First-principles data

When Ca$_{3}$Mg$_{2}$Li$_{2}$P$_{4}$ (P$\bar{3}$m1) is calculated with DFT (PBEsol), the single-crystal elastic constant C13 is 28.78 GPa, the single-crystal elastic constant C33 is 85.28 GPa, the single-crystal elastic constant C44 is 47.44 GPa, the median optical excitation energy is 3.878 eV, the VRH Poisson's ratio is 0.192 and the speed of sound (longitudinal, polycrystalline) is 7.009 km/s.

When CdGd$_{3}$O (R$\bar{3}$m) (-3% [0001] uniaxial strain) is calculated with HSE06 hybrid DFT, the density of states N(E) averaged over approximately E$_{F}$ ± 0.4 eV is 0.475 states/eV per atom and the largest atomic spin magnetic moment is 7.077 Bohr magnetons.

We ran DFT (PBEsol) on Lu2Pb2O7 (Fd-3m) and found that its median optical excitation energy is 6.232 eV.

We ran AM05 on CuAl2-type In$_{2}$Cu (I4/mcm) and found that its density of states N(E) averaged over approximately E$_{F}$ ± 0.4 eV is 0.371 states/eV per atom.

We ran DFT (PBEsol) on MoPd$_{2}$ (Immm) and found that its formation energy from the elements is -0.14 eV atom⁻¹.

Experiment gives unstrained Ni (Fm-3m) an ordered moment of 0.62 μB (for Ni, neutron scattering). When hcp Ni (P6$_{3}$/mmc) (under biaxial strain of -2% in the (10$\bar{1}$0) plane) is calculated with DFT (PBEsol), the density of states N(E) averaged over approximately E$_{F}$ ± 0.2 eV is 2.000 states/eV per atom, the mean carrier speed at the Fermi energy is 1.922 10⁵ m/s, the spin polarization around the Fermi energy is -83.09 %, the largest atomic spin magnetic moment is 0.594 Bohr magnetons, the energy relative to the unstrained structure is 10.70 meV atom⁻¹ and the avg. in-plane stress (+ = tension) is -8.058 GPa.

When AgCu$_{2}$Ru$_{5}$ (Cm) is calculated with PET-OMat-S (machine-learned potential), the formation energy from the elements is 0.32 eV atom⁻¹.

We ran M06-SX on C6H11NO2 (Pna21) (at 6 GPa) and found that its computed band gap is 6.78 eV.

When TaMoTe$_{4}$ (Amm2) is calculated with revTPSS (remark: doubtful: it includes the strain energy of another functional's geometry), the formation energy from the elements is -0.31 eV atom⁻¹.

We ran r2SCAN meta-GGA on Ba$_{2}$NiAs$_{2}$ (I4/mmm) and found that its density of states N(E) averaged over approximately E$_{F}$ ± 0.2 eV is 0.342 states/eV per atom, its spin polarization around the Fermi energy is -64.94 % and its largest atomic spin magnetic moment is 1.047 Bohr magnetons.

When BaZrTi$_{2}$O$_{7}$ (C2) is calculated with HSE06 hybrid DFT, the volume per atom is 15.3 Å³/atom.

We ran rev-vdW-DF2 on BiInS$_{3}$ (Cmc2$_{1}$) and found that its average electron effective mass is 0.60 m_0.